crystal & symmetry & system & theory & remark & V/N [Å³ per atom] & experiment \\
\hline
AgSe$_{2}$Tm & R$\bar{3}$m, rhombohedral & - & PBEsol & - & 22.4 & - \\
As$_{2}$Mg$_{4}$N & I4/mmm, tetragonal & - & r²SCAN & - & 16.7 & - \\
ordered Zr$_{0.25}$Ti$_{0.75}$Se$_{3}$ & Cm, monoclinic & -0.5% [100] uniaxial strain & HSE06+D3 & - & 22.2 & - \\
ordered MgSn$_{0.75}$Ge$_{0.25}$As$_{2}$ & P1, triclinic & +1% [001] uniaxial strain & HSE06 & - & 27.0 & - \\
Fe$_{6}$GeMn & P$\bar{6}$m2, hexagonal & +2.4% [11$\bar{2}$0] uniaxial strain & PBEsol & doubtful & 10.9 & - \\
Sc$_{3}$Sn & Pm$\bar{3}$m, cubic & - & PET-OMat-S (machine-learned potential) & - & 23.0 & - \\
C$_{6}$H$_{11}$AuCl$_{2}$S$_{3}$ & P2$_{1}$2$_{1}$2$_{1}$, orthorhombic & -1% [001] uniaxial strain & HSE06+D3 & - & 12.5 & unstrained C6H11AuCl2S3 (P212121): volume 12.47 Å³/atom (173 K, diffraction) \\
PbS$_{2}$Sn & Amm2, orthorhombic & biaxial ε$_{∥}$ = -1%, (001) plane & rVV10 & - & 25.4 & - \\
FeNiPt$_{6}$ & P4/mmm, tetragonal & biaxial ε$_{∥}$ = +2%, (001) plane & SevenNet-l3i5 (machine-learned potential) & - & 14.8 & - \\
HfAuSi2 & P4/nmm & - & PBEsol & - & 16.4 & - \\
C$_{4}$H$_{3}$BrN$_{2}$ & P2$_{1}$/c, monoclinic & under 3 GPa & rVV10 & - & 10.5 & C4H3BrN2 (P21/c) at ambient pressure: volume 12.61 Å³/atom (193 K, diffraction) \\
LuNi$_{2}$ Laves phase & Fd$\bar{3}$m, cubic & - & PBEsol & - & 14.1 & volume 14.81 Å³/atom (diffraction) \\
Ag$_{2}$MgMn$_{2}$O$_{6}$ & R$\bar{3}$, rhombohedral & - & r²SCAN & - & 11.4 & - \\
AlAuCdTe$_{3}$ & Cm, monoclinic & - & PBEsol & - & 31.1 & - \\
ordered Mg$_{3}$Si$_{0.5}$Ge$_{1.5}$ & Immm, orthorhombic & - & r²SCAN & - & 19.5 & - \\
Rb2ZnGeSe4 & I-42m & - & PET-OMAD-S (machine-learned potential) & - & 27.2 & - \\
CuO$_{4}$Sc$_{2}$ & I4/mmm, tetragonal & - & r²SCAN & - & 10.7 & - \\
AuClI$_{2}$Rb$_{4}$ & Cmmm, orthorhombic & - & PBEsol & - & 43.9 & - \\
MoS$_{6}$TiW & P3m1, trigonal & - & GFN1-xTB (tight binding) & doubtful: it relaxed to a cell whose proportions differ from the given one's by over 8% & 17.1 & - \\
CrCoPt2 & P4/mmm & - & HSE06 & doubtful & 14.4 & volume 13.66 Å³/atom (diffraction) \\
ordered Zn$_{0.5}$Cd$_{0.5}$S$_{2}$ & P2$_{1}$/c, monoclinic & - & SevenNet-l3i5 (machine-learned potential) & - & 19.9 & - \\
Al$_{5}$S$_{4}$Si & I4/m, tetragonal & under 8 GPa & PBEsol & - & 15.5 & - \\
Cu$_{3}$Pd$_{5}$ & P4/mmm, tetragonal & - & PBEsol & - & 13.4 & - \\
AgAl$_{2}$Co & Fm$\bar{3}$m, cubic & - & PET-OMat-S (machine-learned potential) & - & 14.0 & - \\